DFT results

| formula | symmetry | system | method | calculated E_gap [eV] | measured |
|---|---|---|---|---|---|
| Ag2PbBiI | P3m1 | - | HSE06@PBE | 0.64 | - |
| NaCl-type potassium iodide | - | - | GW (G0W0@PBE) | 6.28 | band gap = 6.32 eV (from Wannier series limit, n=1 and 2 lines, optical exciton series) |
| SnGeSi6 | #111 | - | PBE0 | 1.44 | - |
| lanthana | #191 | +1% (0001) biaxial strain | DFT-PBE | 1.61 | unstrained La2O3 (P-3m1): band gap = 5.4 eV (single crystal, optical absorption edge) |
| Sr2TiSnO6 | #225 | - | HSEsol | 4.79 | - |
| Sn3Si5 | #6 | in the unit cell of Ge3Si5 | LAK | 0.38 | - |
| HZO | #59 | - | GW (G0W0@PBE) | 5.85 | - |
| LaFe4P12 | #204 | +1% biaxial strain parallel to (001), zero out-of-plane strain | DFT-PBEsol | 0.00 | unstrained LaFe4P12 (LaFe4P12 type, Im-3): band gap = 0 eV (a metal, no gap) |